First-principles data

With DD-RSH-CAM, we obtain for PSbSr<sub>3</sub> (Pmmn, #59) a computed energy band gap of 1.42 eV.

Calculations on the (10-10) surface of Nb2NiAl3 (P63/mmc) (4.4 Å film) with hybrid DFT (HSE06) yield a computed energy band gap of 0.00 eV.

With hybrid DFT (HSE06), we obtain for a (001)-oriented surface of CuGeZr (Pnma, #62) (11.0 Å thick) a computed energy band gap of 0.00 eV.

With hybrid DFT (HSE06), we obtain for a (100)-oriented surface of Cl<sub>2</sub>Cs<sub>2</sub>F<sub>2</sub>Pb (I4/mmm, #139) (12.2 Å thick) a computed energy band gap of 4.59 eV.

With DFT (r2SCAN), we obtain for a (11-20)-oriented surface of CNbTa (P3m1, #156) (7.8 Å thick) a computed energy band gap of 0.00 eV.

Calculations on a (001)-oriented surface of H<sub>4</sub>N<sub>2</sub>Sr (I4<sub>1</sub>/amd, #141) (13.6 Å thick) with hybrid DFT (HSE06) yield a computed energy band gap of 3.38 eV.

With hybrid DFT (HSE06), we obtain for a (101)-oriented surface of Ni<sub>3</sub>Pt<sub>2</sub> (I4/mmm, #139) (7.9 Å thick) a computed energy band gap of 0.00 eV.

Calculations on a (010)-oriented surface of Cd<sub>3</sub>Mg<sub>2</sub>S<sub>5</sub> (Imm2, #44) (10.2 Å thick) with HISS+SOC yield a computed energy band gap of 3.39 eV.

With DFT (PBEsol), we obtain for the (001) surface of YCrO3 (Pnma) (5.2 Å film) (remark: not the ground state) a computed energy band gap of 0.47 eV.

Calculations on a (100)-oriented surface of C<sub>2</sub>NbSi (Pmn2<sub>1</sub>, #31) (4.8 Å thick) with hybrid DFT (HSE06) yield a computed energy band gap of 0.00 eV.

Calculations on a (10-11)-oriented surface of AuNi<sub>2</sub>Sb<sub>2</sub>Sn<sub>2</sub> (R-3m, #166) (11.0 Å thick) with DFT (LDA) yield a computed energy band gap of 0.00 eV.

With DFT (PBEsol), we obtain for VW3Co4Ge4 (Pm) a computed energy band gap of 0.00 eV.

Calculations on a (100)-oriented surface of N<sub>2</sub>Ru (Pnnm, #58) (8.1 Å thick) with hybrid DFT (HSE06) yield a computed energy band gap of 0.00 eV.

With hybrid DFT (HSE06), we obtain for La<sub>4</sub>PSb<sub>5</sub>Y<sub>2</sub> (P-1, #2) a computed energy band gap of 0.00 eV.

With DFT (PBEsol), we obtain for a (001)-oriented surface of C<sub>3</sub>Mo<sub>2</sub>Sc<sub>2</sub> (C2/m, #12) (10.3 Å thick) a computed energy band gap of 0.00 eV.

With hybrid DFT (HSE06), we obtain for a (11-20)-oriented surface of GaIn<sub>3</sub>PSb<sub>3</sub> (R3m, #160) (4.4 Å thick) a computed energy band gap of 1.80 eV.

Calculations on a (001)-oriented surface of Ni<sub>2</sub>Pt (Cmcm, #63) (9.2 Å thick) with hybrid DFT (HSE06) yield a computed energy band gap of 0.00 eV.

With HSE06+D3, we obtain for InGa3Te2Se2 (P1) a computed energy band gap of 1.03 eV.

With DFT (PBEsol), we obtain for CCr<sub>3</sub>Ga (Cmcm, #63) a computed energy band gap of 0.00 eV.

With vdW-DF-C09, we obtain for a (100)-oriented surface of InZnZr<sub>4</sub> (C2/m, #12) (14.6 Å thick) a computed energy band gap of 0.00 eV.

With DFT (r2SCAN), we obtain for Hf5ZrFe8In2 (C2/m) a computed energy band gap of 0.00 eV.

With DFT (r2SCAN), we obtain for a sheet of Br<sub>6</sub>MnV<sub>2</sub> (C2/m, #12) (2 layers thick) (remark: not the ground state) a computed energy band gap of 1.60 eV.

With DFT (PBEsol), we obtain for Co<sub>3</sub>Hf<sub>2</sub>Zr (P4/mmm, #123) a computed energy band gap of 0.00 eV.

Calculations on a sheet of O<sub>3</sub>SnZn (R3m, #160) (2 layers thick) with rev-vdW-DF2 yield a computed energy band gap of 0.00 eV. Experiment gives bulk O3SnZn (R-3) a band gap of 3.7 eV (powder, optical absorption).

With DFT (PBEsol), we obtain for the (100) surface of In2AlAs3 (C2) (18.9 Å film) a computed energy band gap of 0.77 eV.

With hybrid DFT (HSE06), we obtain for AlMg<sub>2</sub>Rh<sub>2</sub> (P4/mbm, #127) a computed energy band gap of 0.00 eV.

With HSE06@PBE, we obtain for Cs<sub>4</sub>Se<sub>3</sub>Te<sub>3</sub> (P1, #1) a computed energy band gap of 1.40 eV.

With HISS, we obtain for AgCl<sub>7</sub>Cs<sub>2</sub> (I4/mmm, #139) a computed energy band gap of 2.33 eV.

Calculations on a (001)-oriented surface of BeP<sub>2</sub> (C2/c, #15) (7.5 Å thick) with DFT (r2SCAN) yield a computed energy band gap of 0.75 eV.

With hybrid DFT (HSE06), we obtain for the (100) surface of WTi3C4 (I4/mmm) (8.6 Å film) a computed energy band gap of 0.00 eV.

Calculations on F<sub>2</sub>Ra (Fm-3m, #225) with hybrid DFT (HSE06) yield a computed energy band gap of 7.89 eV.

With hybrid DFT (HSE06), we obtain for BrCsHgI<sub>2</sub> (P2<sub>1</sub>/m, #11) a computed energy band gap of 3.27 eV.